DFT results

formula; space group; case; method; remark; result; experimental value
MgInCu; P4/nmm; -; AM05; -; cell volume per atom 18.7 Å^3/atom; -
rock-salt PbSe; Fm-3m; +3% shear strain between [110] and [001]; DFT-HSE06; -; "computed direct gap E_g,dir 0.767 eV; E_strain 1.571 meV atom⁻¹; shear stress 0.571 GPa"; unstrained PbSe (rocksalt, Fm-3m): smallest direct gap = 0.29 eV (300 K, direct)
RuPSe; P2_1/c; (001) plane strained biaxially by +2.25%; DFT-PBEsol; -; cell volume per atom 16.6 Å^3/atom; -
Hf6PtAl2; P-62m; at 8 GPa; DFT-HSE06; -; cell volume per atom 19.2 Å^3/atom; -
TiSi2-type TiGe2; -; (001) plane strained biaxially by +1%; optB86b-vdW; -; "near-Fermi-level density of states (DOS, window half-width ≈ 0.2 eV) 0.372 states/eV per atom; E_strain 2.122 meV atom⁻¹; direction-averaged in-plane stress σ_ip (positive for tension) 2.185 GPa"; -
YCd2AsO6; R3; -; DFT-r2SCAN; -; CBM effective mass 0.30 m_e; -
CaMg2PAs; P3m1; -; HSE12s; -; computed direct gap E_g,dir 2.817 eV; -
KLaS2; R-3m; +3% [1-100] uniaxial strain; SOGGA; -; cell volume per atom 28.3 Å^3/atom; unstrained KLaS2 (R-3m): volume = 28.79 Å³/atom (300 K, diffraction)
Cs2SrZnBi2; P-4m2; -; TASK; -; CBM effective mass 0.19 m_e; -
HfPdPtAu; F222; -; DFT-HSE06; -; "near-Fermi-level density of states (DOS, window half-width ≈ 0.4 eV) 0.241 states/eV per atom; highest Gamma-point phonon wavenumber of the calculated cell 182.0 cm-1"; -
RuAl5; P-62m; -; DFT-PBEsol; -; cell volume per atom 14.7 Å^3/atom; -
Ca6SSe5; C2/m; -; PET-OMat-S+D3(BJ) (machine-learned potential); -; cell volume per atom 24.9 Å^3/atom; -
Ag2Cu3In; P-62m; -; PET-MAD-S 1.6 (machine-learned potential); without LO-TO splitting; maximum zone-center phonon frequency (no LO-TO splitting) 203 cm-1; -
CaPdSn; P4/nmm; -; DFT-PBEsol; without LO-TO splitting; maximum zone-center phonon frequency (no LO-TO splitting) 187 cm-1; -
Rh3Sn; I4/mmm; (100) plane strained biaxially by -3%; DFT-HSE06; -; "near-Fermi-level density of states (DOS, window half-width ≈ 0.2 eV) 0.785 states/eV per atom; ⟨v_F⟩ 3.322 10⁵ m/s; E_strain 32.62 meV atom⁻¹; direction-averaged in-plane stress σ_ip (positive for tension) -12.32 GPa"; -
Zr2V3Ir; R-3m; -; MS-PBEl; -; cell volume per atom 16.5 Å^3/atom; -
wolframite-type NiMoO4; -; -2.4% [100] uniaxial strain; DFT-HSE06; not the ground state; computed band-gap energy 3.04 eV; unstrained NiMoO4 (P2/c): band gap = 1.7 eV (polycrystal, 295 K, optical reflectance edge)
Ba2AuP; R3m; -; rSCAN; -; computed direct gap E_g,dir 1.034 eV; -
Cs2AgAuTe2; P-6m2; -; DFT-PBEsol; -; "stiffness matrix element C44 11.70 GPa; Poisson's ratio ν_H in the Hill approximation 0.287; longitudinal sound velocity v_l (polycrystalline) 2.753 km/s; v_t (polycrystal) 1.504 km/s; elastic Debye temperature θ_D 151.6 K"; -
Al5N4Sb; I-4m2; -; DFT-PBEsol; -; formation energy per atom -0.97 eV/atom; -
In5AsSb4; Cm; -; DFT-PBEsol; -; formation energy per atom -0.09 eV/atom; -
TiAlC; P4/nmm; -; RPA@r2SCAN; -; formation energy per atom -0.49 eV/atom; -
CsAgOsO4; I-4; -; DFT-r2SCAN; -; cell volume per atom 22.9 Å^3/atom; -
CsRbNiO2; Cmcm; -; DFT-HSE06; -; computed band-gap energy 3.87 eV; -